Simulation summary

[r2SCAN] GaB2AsSb2 [Imm2]: volume = 20 Å³/atom
[SevenNet-0 (machine-learned potential)] ordered ZnS0.5Se0.5 [P3m1]: volume = 22 Å³/atom
[PET-OMAD-S (machine-learned potential)] tetragonal CsPb2Br5 [I4/mcm]: volume = 33 Å³/atom
[PBEsol] Zr2MgO5 [Cmcm]: volume = 13 Å³/atom
[PBEsol] In2NP [P3m1], +1.6% isotropic strain within the (10-10) plane: volume = 20 Å³/atom
[PET-OMAD-S (machine-learned potential)] cubic cesium lead trifluoride [Pm-3m], +0.75% isotropic strain within the (001) plane: volume = 23 Å³/atom; vs expt.: unstrained CsPbF3 (Pm-3m): volume 22.12 Å³/atom (diffraction)
[MACE-MPA-0 (machine-learned potential)] Ti6ZnAlC2 [P4/mmm]: volume = 14 Å³/atom
[PBEsol] ordered W0.5Mo0.5O3 [Pmma], Pmma configuration, 33% heteroatomic pairs: volume = 14 Å³/atom
[PET-OMat-S (machine-learned potential)] 24R-carborundum [R3m], -0.5% isotropic strain within the (0001) plane: volume = 10 Å³/atom; vs expt.: unstrained SiC (24-layer polytype, R3m): volume 10.37 Å³/atom (diffraction)
[PET-MAD-S 1.6 (machine-learned potential)] fluorite-type strontium difluoride, under 6 GPa: volume = 15 Å³/atom; vs expt.: SrF2 (Fm-3m) at ambient pressure: volume 15.54 Å³/atom (diffraction)
[r2SCAN] zinc-blende cadmium(II) telluride: volume = 35 Å³/atom; vs expt.: volume 34.01 Å³/atom (diffraction)
[CHGNet 0.3.0 (machine-learned potential)] Bi2O2Se [I4/mmm]: volume = 19 Å³/atom; vs expt.: volume 18.49 Å³/atom (diffraction)
[PBEsol] MoHfTaC3 [P3m1]: volume = 11 Å³/atom
[PET-OMat-S (machine-learned potential)] Mn2CaSrO5 [Pmmm]: volume = 13 Å³/atom
[PET-OMat-S (machine-learned potential)] Sr7CaTi8O24 [Pm-3m]: volume = 12 Å³/atom
[PET-OMat-S (machine-learned potential)] CuCo [P-6m2]: volume = 11 Å³/atom
[PET-MAD-S 1.6 (machine-learned potential)] monoclinic soda ash, +1% isotropic strain within the (010) plane: volume = 11 Å³/atom; vs expt.: unstrained Na2CO3 (C2/m): volume 11.39 Å³/atom (110 K, diffraction)
[SevenNet-0 (machine-learned potential)] Ag2LiCl6 [P321]: volume = 24 Å³/atom
[EAM (force field)] Cu7Ag2NiPt2 [Pmmm], under 4 GPa: volume = 13 Å³/atom
[Stillinger-Weber (force field)] zinc telluride [F-43m], -0.5% isotropic strain within the (001) plane: volume = 28 Å³/atom; vs expt.: unstrained ZnTe (F-43m): volume 28.08 Å³/atom (diffraction)
[PBE] rutile titania: volume = 11 Å³/atom; vs expt.: volume 10.41 Å³/atom (diffraction)
[SevenNet-l3i5 (machine-learned potential)] HfZnO3 [R32], +0.75% uniaxial strain along [0001]: volume = 12 Å³/atom
[r2SCAN+rVV10] Mo2SSeTe2 [P3m1]: volume = 22 Å³/atom
[PBEsol] YSc2InN4 [I-4m2], -2% uniaxial strain along [110]: volume = 12 Å³/atom